DFT results

[r2SCANh] L21 Ni₂NbSn: formation energy per atom = -0.24 eV per atom
[r2SCAN+rVV10, corrected for spin-orbit coupling] CoPt3 (Pm-3m): formation energy per atom = -0.11 eV per atom
[r2SCAN0] Ru₂TiSi (Fm3̄m, cubic): formation energy per atom = -1.32 eV per atom
[SCAN] iridium(III) sulfide (Pbcn, orthorhombic): formation energy per atom = -0.50 eV per atom [experiment: formation enthalpy = -56 kcal/mol (298 K)]
[LDA] α-bismuth niobate: formation energy per atom = -2.42 eV per atom
[rVV10] ScNi (Pm-3m): formation energy per atom = -0.53 eV per atom [experiment: formation enthalpy = -89.3 kJ/mol (give or take 0.024, by direct synthesis calorimetry)]
[RPBE] α-lithium metaborate: formation energy per atom = -2.27 eV per atom [experiment: formation enthalpy = -1032.2 kJ/mol, or -2.6745 eV/atom (298.15 K)]
[RPBE] pyrochlore lanthanum hafnate: formation energy per atom = -3.36 eV per atom
[HSE06, corrected for spin-orbit coupling] silver iodide (F4̄3m, cubic): formation energy per atom = -0.41 eV per atom [experiment: formation enthalpy = -14.91 kcal/mol (zinc blende (γ))]
[AM05] L21 Co₂TiAl: formation energy per atom = -0.63 eV per atom [experiment: formation enthalpy = -220 kJ/mol (powder, 298 K, high-temperature direct synthesis calorimetry)]
[r2SCAN+rVV10] NaSc(SeO₃)₂ (Pnma, orthorhombic): formation energy per atom = -1.91 eV per atom
[r2SCANh] Li₂Pd₃B (P4₃32, cubic): formation energy per atom = -0.48 eV per atom